First-principles data

| formula | space group | case | method | remark | result | lab value |
|---|---|---|---|---|---|---|
| Ga₆N₂P₃As | #156 | +3% shear strain between [1-100] and [0001] | GGA-PBEsol | - | E_strained − E_unstrained 2.229 meV/atom; shear stress 1.352 GPa | - |
| Zr₈V | #139 | - | r²SCAN | not the ground state; doubtful | calculated density 6.554 g/cm3; mean nearest-neighbour distance 2.976 Å; cell length a 11.11 Å; c 3.204 Å; mean bond length between the V site and its 8 nearest neighbours 2.901 Å | - |
| RhNiCu₃Al₅ | #99 | - | HSEsol | - | calculated energy band gap 0.00 eV | - |
| beta-indium(II) selenide | #194 | - | LDA | without LO-TO splitting | highest Γ-point phonon frequency 231 cm⁻¹ | highest zone-centre phonon = 226.7 cm⁻¹ (single crystal, Raman) |